With r²SCAN+rVV10, we obtain for Ni$_2$Ta$_6$C$_3$S$_6$ in C2/m a volume of 14.5 Å3/atom. Calculations on MnZrF6 in P63/mmc with r²SCAN+U yield a volume of 17.6 Å3/atom. With HSEsol, we obtain for K$_2$SbBrCl$_5$ in P$\bar{1}$ a volume of 30.4 Å3/atom. With r2SCAN, we obtain for Mg2NiSi in P63/mmc a volume of 15.6 Å3/atom. Calculations on RbSbTeO$_6$ in Imma with PBE yield a volume of 15.3 Å3/atom. Calculations on CaBe2N2 in I4/mmm with r2SCAN yield a volume of 8.9 Å3/atom. Measurements on CaBe2N2 (I4/mcm) find a volume of 10.64 Å³/atom (diffraction). Calculations on KLuF4 in I4_1/amd with r2SCAN yield a volume of 14.5 Å3/atom. Calculations on ZnS$_2$O$_7$ in P2$_1$ with PBE yield a volume of 14.1 Å3/atom. With r2SCAN, we obtain for BaLaFe$_7$ in R$\bar{3}$m a volume of 17.2 Å3/atom. Calculations on TmScS$_3$ in Pnma with PBE yield a volume of 21.0 Å3/atom. Calculations on Fe$_5$O$_6$Cl$_3$ in P$\bar{3}$m1 with r2SCAN yield a volume of 17.0 Å3/atom. Calculations on K$_5$TlP$_2$S in Imm2 with r2SCAN yield a volume of 37.6 Å3/atom. With PBE, we obtain for AgSnF8 in C2/m a volume of 16.3 Å3/atom. Calculations on Sc$_2$IrCu in Fm$\bar{3}$m with PBE yield a volume of 17.0 Å3/atom. With rev-vdW-DF2, we obtain for Na$_2$ZrS$_3$ in P2$_1$/m a volume of 21.0 Å3/atom. With r²SCAN+D4, we obtain for Mo$_3$SbTe$_5$ in P$\bar{3}$m1 a volume of 25.9 Å3/atom. With r2SCAN, we obtain for V2Si2O7 in C2/m a volume of 10.6 Å3/atom. Calculations on NpVB4 in Cmmm with r2SCAN yield a volume of 10.1 Å3/atom. With r2SCAN, we obtain for NdZn3As3 in P63/mmc a volume of 22.0 Å3/atom. Calculations on NaCa2Fe2O5 in P1 with r²SCAN+U yield a volume of 11.8 Å3/atom. With r2SCAN, we obtain for CuNi(OH)$_2$F$_2$ in Fdd2 a volume of 8.6 Å3/atom. Calculations on Tl$_2$Pb$_2$Te$_3$ in I$\bar{4}$ with LDA yield a volume of 31.2 Å3/atom. With r2SCAN, we obtain for Lu$_2$CuRuO$_6$ in P2$_1$/c a volume of 11.4 Å3/atom. Calculations on AgNbF$_7$ in P1 with r2SCAN yield a volume of 13.7 Å3/atom. With r2SCAN, we obtain for OsBe3 in Fm-3m a volume of 9.6 Å3/atom. Calculations on Li$_4$Sn$_5$Bi$_3$ in R3m with r2SCAN yield a volume of 27.4 Å3/atom. Calculations on Ta$_2$VN$_3$ in P$\bar{6}$2m with r2SCAN yield a volume of 10.1 Å3/atom. Calculations on LiBC$_4$N$_4$ in P$\bar{4}$3m with r2SCAN yield a volume of 17.3 Å3/atom. Calculations on Rb$_5$I$_3$BrCl in R3m with r²SCAN+rVV10 yield a volume of 43.9 Å3/atom. Calculations on W$_2$Co$_3$Si Laves phase with r2SCAN yield a volume of 11.8 Å3/atom. With r²SCAN+rVV10, we obtain for Na$_2$Si$_5$B$_{50}$O$_{18}$ in P1 a volume of 8.6 Å3/atom. Calculations on La(OH)$_3$·5H$_2$O in P1 with r²SCAN+rVV10 yield a volume of 8.6 Å3/atom.